NbRh2Al3 (P4/mmm) (+1% biaxial strain in the (001) plane) was studied in r²SCAN, where its cell volume per atom equals 14.5 Å^3/atom. BaYbB2O6 (R-3) was studied in GGA-PBEsol, where its cell volume per atom equals 13.7 Å^3/atom. Within SG4, SrCaLa2Pt (P4/mmm) is found to have a cell volume per atom of 37.8 Å^3/atom. MnCo5As (P4/mmm) was studied in GGA-PBEsol (remark: doubtful), where its cell volume per atom equals 11.2 Å^3/atom. SrLaO4 (Cm) (+0.75% biaxial strain in the (100) plane) was studied in SOGGA, where its cell volume per atom equals 15.8 Å^3/atom. MgHg7SSe7 (P3m1) was studied in PET-MAD-S 1.6 (machine-learned potential), where its cell volume per atom equals 28.9 Å^3/atom. Within MACE-MPA-0 (machine-learned potential), Y2ZnGa (P4/mmm) is found to have a cell volume per atom of 22.9 Å^3/atom. Within r²SCAN, AlB2-type zirconium diboride (P6/mmm) (+1% biaxial strain in the (10-10) plane) is found to have a cell volume per atom of 10.5 Å^3/atom. Measurements on unstrained ZrB2 (P6/mmm) find a volume of 10.18 Å³/atom (diffraction). Pd2Mg3 (P-3m1) was studied in HSE06, where its cell volume per atom equals 18.9 Å^3/atom. AlCu3 (P4/mmm) was studied in LDA, where its cell volume per atom equals 11.6 Å^3/atom. ZrFeCo4 (F-43m) was studied in GGA-PBEsol, where its cell volume per atom equals 12.2 Å^3/atom. PdInSb (P3m1) was studied in r²SCAN, where its cell volume per atom equals 22.3 Å^3/atom. Within PET-OMat-S (machine-learned potential), Zr4C2SbTe (P-6m2) is found to have a cell volume per atom of 18.2 Å^3/atom. Within PBE0, Ca2SeF2 (Fmmm) is found to have a cell volume per atom of 17.6 Å^3/atom. Within GGA-PBEsol, ordered Sn0.25Si0.75 (Cm) is found to have a cell volume per atom of 23.3 Å^3/atom. In3AlP3Sb (Pmm2) was studied in PET-OMat-S+D3(BJ) (machine-learned potential), where its cell volume per atom equals 26.3 Å^3/atom.